Calculated properties

Formula	Space group	Case	expt.	Theory	Remark	Result
Li8 O3 Se1	Pm-3m	-	-	PBEsol	-	bulk elastic modulus 62 GPa
fluorite-type PtSn2	-	-	-	PET-OMAD-S (machine-learned potential)	-	G_Hill 14.30 GPa; VRH Young's modulus 40.81 GPa; c11 122.8 GPa; c12 77.65 GPa; c44 10.46 GPa; Poisson's ratio (Voigt–Reuss–Hill average) 0.427
LiAuSn	P63/mmc	-	volume 19.01 Å³/atom (diffraction)	MACE-MPA-0 (machine-learned potential)	-	V/N 19.6 Å^3/atom
bcc columbium	-	-	-	r²SCAN	-	N(E) within ~0.4 eV of EF 1.296 states/eV per atom
TaAgCo2	P4/mmm	-	-	r²SCAN	doubtful	N(E) within ~0.2 eV of EF 0.150 states/eV per atom
wurtzite ZnS	P63mc	-	electron mass 0.28 m_e (experimental value quoted from Madelung's 1992 compilation)	revPBE+D3(BJ)	-	electron band mass 0.18 mₑ
rock-salt ZnO	Fm-3m	at 6 GPa	ZnO (P63mc) at ambient pressure: band gap 3.2 eV (bulk)	GW (G0W0 from PBE)	-	theoretical minimum vertical band gap 3.753 eV
Al1 As2 In2 Sb1	I-4m2	-	-	PET-MAD-S 1.6 (machine-learned potential)	-	c44 36.26 GPa; Poisson's ratio (Voigt–Reuss–Hill average) 0.290; Vickers hardness (empirical model) 4.164 GPa; aggregate compressional wave velocity VP 4.253 km s⁻¹; transverse wave speed cT in a polycrystalline solid 2.314 km s⁻¹; Debye temperature ΘD from the average sound velocity 251.9 K
alpha-sodium aluminum dioxide	-	-	-	GW (G0W0 from PBE)	-	theoretical bandgap 7.65 eV
rock-salt lead monotelluride	Fm-3m	-	volume 29.18 Å³/atom (diffraction)	PBEsol	-	V/N 33.4 Å^3/atom
B1 barium monosulfide	-	P = 3 GPa	BaS (NaCl type, Fm-3m) at ambient pressure: band gap 3.81 eV (single crystal, 2 K, indirect, X conduction band to Γ valence band)	GW (G0W0 from PBE)	-	theoretical bandgap 3.27 eV
LiAg	P4/mmm	-	-	PBEsol	-	N(E) within ~0.4 eV of EF 0.265 states/eV per atom; highest phonon frequency at q = 0 for the cell used in the calculation 365.0 cm⁻¹
Hf1 Pt1 Si1	F-43m	(111) in-plane biaxial strain of -1.5%	unstrained Hf1 Pt1 Si1 (Pnma): volume 15.91 Å³/atom (diffraction)	RPBE	-	V/N 19.0 Å^3/atom
IrRhCu2	P3m1	-	-	PET-OMat-S (machine-learned potential)	-	G_Hill 90.67 GPa; VRH Young's modulus 236.4 GPa; c11 367.9 GPa; c12 149.7 GPa; c13 115.8 GPa; c33 320.4 GPa
tantalum(IV) carbide (TaC)	P-62m	at the lattice parameters of TaN	-	PBEsol	-	c-axis resistivity scaling figure of merit (ρ0λ) 9.145 10⁻¹⁶ Ω m²
Ag1 Al3	I4/mmm	-	-	PET-OMAD-S (machine-learned potential)	-	G_Hill 26.19 GPa; VRH Young's modulus 71.19 GPa; c11 121.2 GPa; c12 69.23 GPa; c13 59.30 GPa; c33 139.1 GPa